La2YLuO6 (P21/c) | PBEsol | static ε_r: 37.8
TaMo2TiSi4 (Pmm2), +3% uniaxial strain along [010] | PET-OMAD-S (machine-learned potential) | total energy per atom referenced to zero strain: 9.300 meV/atom | uniaxial stress σ (positive in tension): 7.597 GPa
In2Al2N3As (Cmm2), at 4.5 GPa | PET-OMat-S (machine-learned potential) | lowest optical phonon frequency at Γ (imaginary shown as negative): 82.48 cm⁻¹
Cu2ZrSc3 (P4/mmm), +1.2% biaxial strain in the (001) plane | PET-OMat-S (machine-learned potential) | lowest optical phonon frequency at Γ (imaginary shown as negative): 90.28 cm⁻¹
Zn2RuY3 (P4/mmm) | HSE06 | lowest optical phonon frequency at Γ (imaginary shown as negative): 77.82 cm⁻¹
SrSnO3 (strontium stannate) (C2/m) | PBEsol | cell volume per atom: 14.9 A^3/atom [measured: SrSnO3 (Pnma): volume 13.13 Å³/atom (diffraction)]
hexagonal-diamond germanium, +2.4% biaxial strain in the (11-20) plane | AM05 | cell volume per atom: 24.1 A^3/atom [measured: unstrained Ge (Fd-3m): volume 22.64 Å³/atom (298 K, diffraction)]
ordered TiPtNiIn0.5Al0.5 (P-4m2), +1% uniaxial strain along [001], other dimensions held | PBEsol | lowest optical phonon frequency at Γ (imaginary shown as negative): 64.61 cm⁻¹